Calculated properties

Q: What does PET-OMat-S (machine-learned potential) give for trigonal CWZr (P3m1) (same cell size and shape as TiWC)?
A: The Hill shear modulus is 110.7 GPa, the E_VRH is 301.7 GPa, the C11 is 575.5 GPa, the C12 is 235.4 GPa, the C13 is 269.0 GPa and the C33 is 594.8 GPa.

Task: estimate the PBE result for SiGe (I-4m2).
Answer: electronic density of states near the Fermi level (within about 0.2 eV) 0.374 states/eV per atom and ⟨vF⟩ 13.05 10⁵ m/s

Q: What does RPBE give for rhombohedral Hf3N4Nb (R-3m) (-3% biaxial strain in (0001), no Poisson relaxation)?
A: The strain energy is 40.83 meV per atom and the average in-plane normal stress (+ tensile, − compressive) is -20.22 GPa.

Q: What does MACE-MPA-0 (machine-learned potential) give for HfVO4 (P-421m) (-1% biaxial strain in the (001) plane)?
A: The average volume per atom is 11.4 Å³/atom.

Task: estimate the PBE+D3(BJ) result for As3Se2S (P-3m1) (at 20 GPa).
Answer: calculated E_gap 0.00 eV

Q: What does PBEsol give for monoclinic N4Ti2VZr (P2/m) ((010) in-plane biaxial strain of -2%)?
A: The calculated E_gap is 0.00 eV.

Q: What does PBE+D3(BJ) give for PtSb2 (I4/mmm)?
A: The electronic density of states near the Fermi level (within about 0.2 eV) is 0.436 states/eV per atom and the ⟨vF⟩ is 7.488 10⁵ m/s.

Task: estimate the LDA result for tetragonal Be2N4SiSn (I-4).
Answer: cell length a 4.211 Å, cell parameter along the c axis 8.466 Å, theoretical density 4.886 g/cm³ and nearest-neighbor distance averaged over all atoms 1.796 Å

Task: estimate the r2SCAN result for Sr3Sb4 (Fdd2).
Answer: directionally averaged hole effective mass (harmonic mean) 0.776 m_0

Task: estimate the PBEsol result for rhombohedral MnNb (R-3m).
Answer: average volume per atom 14.4 Å³/atom

Task: estimate the PBEsol result for YSc2InN4 (I-4m2) (-1% uniaxial strain along [110]).
Answer: average transverse strain 0.223 %

In the lab, SbTm (Fm-3m) shows a volume of 29.65 Å³/atom (diffraction).
Task: estimate the PET-OMat-S (machine-learned potential) result for rock salt SbTm.
Answer: average volume per atom 28.9 Å³/atom

Task: estimate the GW (G₀W₀@PBE) result for orthorhombic GeO4Si (Cmmm) ((001) in-plane biaxial strain of -2%).
Answer: calculated lowest direct band-gap energy E_dir 5.732 eV

In experiments on unstrained GeO2 (rutile-type, P42/mnm), the highest zone-centre phonon is 873 cm⁻¹ (300 K, micro-Raman spectroscopy).
Task: estimate the PBEsol result for rutile GeO2 (P42/mnm) (-1.6% uniaxial strain along [100]) (remark: without LO-TO splitting).
Answer: highest-frequency Γ mode without LO–TO splitting 834 1/cm

Q: What does PET-OMat-S (machine-learned potential) give for PtCuTe2 (P4/mmm)?
A: The heat of formation is -0.08 eV atom⁻¹.

Q: What does MACE-MPA-0 (machine-learned potential) give for tetragonal Fe2IrPd (P4/mmm) (remark: not the ground state)?
A: The heat of formation is -0.02 eV atom⁻¹.